Simulation summary

r2SCAN+D4 run on enargite-type Cu3PS4 finished: average volume per atom = 16.9 Å³ per atom [expt.: volume = 17.52 Å³/atom (diffraction)]